DFT results

DFT (r2SCAN) gives In2NiIr2Hf3Mg (space group Amm2) a bulk modulus of 149 GPa.
SCAN+rVV10 gives SnCd3SeTe3 (space group R3m) a theoretical band gap of 0.55 eV.
In experiments on MnTe (hexagonal, P63/mmc), the longitudinal speed of sound is 3.42 km/s (82 K, in 40 kOe magnetic field), the transverse speed of sound is 1.73 km/s (321 K, in 40 kOe magnetic field) and the Debye temperature is 160 K. DFT (r2SCAN) gives MnTe (space group I4/m) (remark: doubtful: the cell is unstable against strain in DFT) an elastic modulus C44 of 17.82 GPa, a Poisson's ratio (Voigt–Reuss–Hill average) of 0.339, a v_L (polycrystal) of 3.183 km/s, a polycrystalline shear wave velocity of 1.571 km/s and a θ_D^el of 175.1 K.
hybrid DFT (HSE06) predicts that Fe4As3PSe4 (space group P-1) (P-1 order with 50% unlike pairs) has a relative energy vs. the P1 ordering with 50% heteroatomic pairs of -1.699 meV per atom.
PET-MAD-S 1.6 (machine-learned potential) gives AlGa4In2Sb7 (space group R3m) (+4.5% (11-20) biaxial strain, out-of-plane dimension fixed) an E_strain of 39.49 meV per atom and a mean biaxial stress (tension positive) of 4.212 GPa.
hybrid DFT (HSE06) predicts that GaFeO4 (space group I41md) (biaxially strained by -1.6% in the (001) plane) has a theoretical band gap of 0.76 eV.
DFT (PBEsol) predicts that Fe2TiScC (space group P4/mmm) (remark: doubtful) has a N(E) within ~0.2 eV of E_F of 1.284 states/eV per atom.
SCAN0 gives C4Br6 (space group C2/m) a theoretical E_g^dir of 5.424 eV.
r2SCAN+D3(BJ) gives CFN (space group I4mm) (at a pressure of 2 GPa) a median optical transition energy of 9.582 eV.
DFT (r2SCAN) predicts that SnBa2SeS6 (space group Pmn21) has an E_form of -1.07 eV per atom.
MACE-MPA-0 (machine-learned potential) gives SnNiFe2 (space group P4/mmm) an E_form of 0.03 eV per atom.
MACE-MPA-0 (machine-learned potential) gives PtLaPO (space group P4/nmm) (remark: doubtful: it relaxed to a cell whose proportions differ from the given one's by over 8%) an elastic modulus C44 of 24.90 GPa, a Poisson's ratio (Voigt–Reuss–Hill average) of 0.344, a v_L (polycrystal) of 4.151 km/s, a polycrystalline shear wave velocity of 2.022 km/s and a θ_D^el of 259.1 K.
As measured, C5H5NO3S (P21/c) at ambient pressure has a volume of 10.26 Å³/atom (298 K, diffraction). r2SCAN+rVV10 gives C5H5NO3S (space group P21/c) (at a pressure of 2 GPa) a V/N of 8.7 Å3/atom.
DFT (r2SCAN) gives Pd4Fe2SeS3 (space group Cm) a N(E) within ~0.2 eV of E_F of 0.505 states/eV per atom.
PET-OMat-S (machine-learned potential) gives V2MoNi (space group P4/mmm) an elastic modulus C44 of 77.69 GPa, a Poisson's ratio (Voigt–Reuss–Hill average) of 0.333, a v_L (polycrystal) of 6.086 km/s, a polycrystalline shear wave velocity of 3.044 km/s and a θ_D^el of 428.4 K.
In the lab, AgGaO2 (Pna21) shows a volume of 13.59 Å³/atom (293 K, diffraction). BLYP predicts that alpha-silver gallate has a V/N of 13.1 Å3/atom.
DFT (r2SCAN) predicts that WV2Si6 (space group C222) (uniaxial strain ε = +1% along [001]) has a N(E) within ~0.2 eV of E_F of 0.449 states/eV per atom, an E_strain of 1.784 meV per atom and a uniaxial tensile stress (negative in compression) of 4.072 GPa.
hybrid DFT (HSE06) predicts that BiCaSe2Br (space group C2/m) (+1.5% (001) biaxial strain, out-of-plane dimension fixed) has a theoretical E_g^dir of 2.439 eV.
DFT (r2SCAN) predicts that YCa2Se3 (space group P-3m1) has a bulk modulus of 61 GPa.
BEEF-vdW gives AlB2-type chromium diboride (biaxially strained by -1.5% in the (0001) plane) (remark: without LO-TO splitting) a highest phonon wavenumber at q = 0 (without LO–TO splitting) of 982 cm^-1.
hybrid DFT (HSE06) gives MoTaC2 (space group P-6m2) a N(E) within ~0.2 eV of E_F of 0.383 states/eV per atom, a mean Fermi speed of 4.551 10⁵ m/s, a Hill shear modulus of 204.6 GPa, an aggregate Young's modulus Y (VRH) of 513.6 GPa, an elastic modulus C11 of 599.9 GPa and an elastic modulus C12 of 236.5 GPa.
r2SCAN+rVV10 predicts that Co2TiHfB6 (space group C2/m) (remark: doubtful: it includes the strain energy of another functional's geometry) has an E_form of -0.72 eV per atom.
MACE-MPA-0 (machine-learned potential) gives KBa2O6Br (space group R-3) (remark: doubtful) an E_form of -1.43 eV per atom.
DFT-LDA gives CaMoO4 (calcium molybdenum oxide) (space group I41/a) (at a pressure of 16 GPa) an electron effective mass of 3.16 m₀.
DFT (PBEsol) gives VKSe2O8 (space group C2/m) a V/N of 15.0 Å3/atom.
DFT (r2SCAN) predicts that CsLaSTe (space group R3m) (-2.4% biaxial strain in the (0001) plane) has an E_strain of 9.194 meV per atom and a mean biaxial stress (tension positive) of -1.624 GPa.
DFT (PBEsol) predicts that ScV2 (space group P6/mmm) has a V/N of 15.9 Å3/atom.
DFT (r2SCAN) gives ZrHfFr8Te8 (space group Amm2) a V/N of 54.1 Å3/atom.
hybrid DFT (HSE06) gives MnAgK2Br6 (space group C2/m) (alternating spin-up and spin-down (110) planes) a largest single-site spin moment (m_max) of 4.189 μB.
rVV10 gives WTiS2Se2 (space group P-3m1) a lowest zone-center optical phonon frequency (negative if imaginary) of 14.18 cm^-1.
Experiment gives C2H6N10O2 (P-1) a volume of 8.77 Å³/atom (298 K, diffraction). r2SCAN+D3(BJ) gives C2H6N10O2 (space group P-1) a V/N of 8.7 Å3/atom.
DFT (r2SCAN) predicts that Al4GaP5 (space group I-4) (on the lattice of Al4GaAs5) has a hole effective mass (harmonic mean over directions) of 0.308 m₀, a Hill shear modulus of 48.66 GPa, an aggregate Young's modulus Y (VRH) of 112.5 GPa, an elastic modulus C11 of 111.2 GPa and an elastic modulus C12 of 21.95 GPa.